Computed values

We ran DFT-LDA on L10 NiPt in P4/mmm (spins alternating (001) planes) and found that its magnetization M is 0.00 μB/atom. Measurements on NiPt (disordered, Fm-3m) find a saturation moment per atom of 0.25 μB (disordered, vibrating sample magnetometer).
When SrSb2Fe2O7 in R32 is calculated with PBE+U, the magnetization M is 0.00 μB/atom.
When CaMn$_2$O$_9$Ti$_2$ in #59 is calculated with r2SCAN meta-GGA, the magnetization M is 0.43 μB/atom.
We ran PBE+U on Cr$_3$Li$_4$MgO$_8$ in #166 and found that its magnetization M is 0.50 μB/atom.
When Co$_2$NiPt in #65 is calculated with GGA-PBE, the magnetization M is 1.12 μB/atom.
When Cr$_2$Cs$_2$F$_9$K in #194 is calculated with r2SCAN meta-GGA, the magnetization M is 0.00 μB/atom.
When Hf$_2$NbO$_8$Ti in #3 is calculated with HSE06 hybrid DFT, the magnetization M is 0.08 μB/atom.
We ran WC on L12 FeNi3 in Pm-3m and found that its magnetization M is 1.20 μB/atom. As measured, it has a saturation moment per atom of 1.2 μB (Cu3Au type, 0 K, ordered state).
We ran r²SCAN+rVV10 on NiIn2O4 in I4/mmm and found that its magnetization M is 0.24 μB/atom.
We ran r2SCAN meta-GGA on rubidium iron molybdate in #164 and found that its magnetization M is 0.42 μB/atom.
We ran GGA-PBE on Co$_3$Fe$_2$Ni in #156 and found that its magnetization M is 1.78 μB/atom.
When VAl3O6 in Pc is calculated with PBE+U, the magnetization M is 0.20 μB/atom.
We ran PBE+U on NiO$_6$RhSr$_3$ in #167 and found that its magnetization M is 0.09 μB/atom.
We ran GGA-PBEsol on sodium ferrite in #12 (under uniaxial strain of +2% in the [001] direction) and found that its magnetization M is 0.00 μB/atom. Measurements on unstrained NaFeO2 (R-3m) find a saturation moment per atom of 1.25 μB (in a saturating field, pulsed-field magnetization to 25 T).
When Ni3Ru in R-3m is calculated with DFT-LDA, the magnetization M is 0.25 μB/atom.
We ran HSE06 hybrid DFT on lithium manganese(III) oxide in #2 ((001) in-plane biaxial strain of -4.5%, no out-of-plane cell relaxation) and found that its magnetization M is 0.00 μB/atom.
When Fe$_2$PdRu in #123 (pressure: 4 GPa) is calculated with GGA-PBE (remark: doubtful), the magnetization M is 0.00 μB/atom.
We ran GGA-PBEsol on CeIn$_5$Rh in #123 ((001) in-plane biaxial strain of -3.6%, no out-of-plane cell relaxation) and found that its magnetization M is 0.09 μB/atom.
We ran r2SCAN meta-GGA on C36 Co$_2$Ti in #194 (remark: doubtful) and found that its magnetization M is 0.61 μB/atom.
When stannite-type Cu$_2$FeGeS$_4$ (under uniaxial strain of -0.8% in the [001] direction) is calculated with GGA-PBE (remark: not the ground state), the magnetization M is 0.49 μB/atom.
When FeLi$_4$O$_6$Os in #5 is calculated with PBE+U, the magnetization M is 0.17 μB/atom.
We ran GGA-PBEsol on LiV2O4 in Fd-3m (+0.75% biaxial strain in the (001) plane) and found that its magnetization M is 0.39 μB/atom.
We ran GGA-PBE on La$_2$NiO$_6$Sn in #225 (pressure: 10 GPa) and found that its magnetization M is 0.20 μB/atom.
We ran GGA-PBEsol on MnFe3 in P2/m and found that its magnetization M is 1.78 μB/atom.
When B$_2$BaCuO$_5$ in #5 ((001) in-plane biaxial strain of +4.5%, no out-of-plane cell relaxation) is calculated with GGA-PBE, the magnetization M is 0.11 μB/atom.
We ran HSE06 hybrid DFT on a sheet of FeOCl (remark: not the ground state) and found that its magnetization M is 1.67 μB/atom.
When Pb2TiRuO6 in I4/m is calculated with GGA-PBEsol, the magnetization M is 0.20 μB/atom.
We ran r2SCAN meta-GGA on Co$_2$SiV in #225 and found that its magnetization M is 0.75 μB/atom.
We ran DFT-LDA on Co$_3$Fe$_4$Rh in #123 (-3.6% (001) biaxial strain) and found that its magnetization M is 2.06 μB/atom.
When Mn4Ni3Pd in Im-3m (at 12 GPa) is calculated with GGA-PBE, the magnetization M is 0.00 μB/atom.
When Co in Fm-3m (+0.5% uniaxial strain along [111]) is calculated with WC, the magnetization M is 1.67 μB/atom. As measured, unstrained Co (fcc, Fm-3m) has a saturation moment per atom of 1.7 μB (approximate value).
We ran PBE+U on Mg$_4$MnO$_5$ in #166 (under uniaxial strain of -1.6% in the [0001] direction) and found that its magnetization M is 0.50 μB/atom.